DFT results

According to HSE06@PBE, a (0001)-oriented surface of alpha-quartz SiO2 (thickness t = 5.5 Å) has a computed E_gap of 5.42 eV. When bulk SiO2 (quartz, P3121) is measured, the band gap is 9.0 eV (approximate).
According to HSE06, a (010)-oriented surface of Al2In2N3P (Cm) (thickness t = 5.3 Å) has a computed E_gap of 1.86 eV.
At the WC level, a (111) surface slab of Au (≈12 Å thick, Au → Cu substitution at the outermost Au sites) shows a computed E_gap of 0.00 eV.
According to r²SCAN+rVV10, a two-dimensional (2D) nanosheet of As2O3 (Fdd2) (3-layer stack) has a computed E_gap of 4.01 eV. Measurements on bulk As2O3 (phase not stated) find a band gap of 4.0 eV.
According to PW91, ordered Ti0.75Zr0.25O2 (P-42m) has a computed E_gap of 2.38 eV.
According to r2SCAN, ordered Ga1.5Al0.5S3 (R3) has a computed E_gap of 1.60 eV.
At the HSE06 level, NbTaO5 (P2/m) shows a computed E_gap of 3.20 eV.
According to HSE06, HgNiRb3KO4 (Amm2) has a computed E_gap of 3.77 eV.
At the WC level, Ga5P2Sb3 (Imm2) (remark: doubtful: the gap is so narrow that the bands may be crossed or inverted) shows a computed E_gap of 0.02 eV. Experimentally, GaP0.40Sb0.60 (alloy, zinc blende, F-43m) has a band gap of 1.04 eV (film, 300 K, spectroscopic ellipsometry).
At the PBE level, a (100)-oriented surface of theta-Al2O3 (C2/m) (thickness t = 11.6 Å) shows a computed E_gap of 4.26 eV. As measured, bulk Al2O3 (θ, C2/m) has a band gap of 7.4 eV.
According to PBE, ordered CdSe0.2Te0.8 (Cm) has a computed E_gap of 0.34 eV. In the lab, CdSe0.2Te0.8 (alloy, F-43m) shows a band gap of 1.43 eV (photoluminescence).
According to r²SCAN+rVV10, rhombohedral BiI3 has a computed E_gap of 2.66 eV. When BiI3 (R-3) is measured, the band gap is 1.78 eV (rhombohedral, indirect).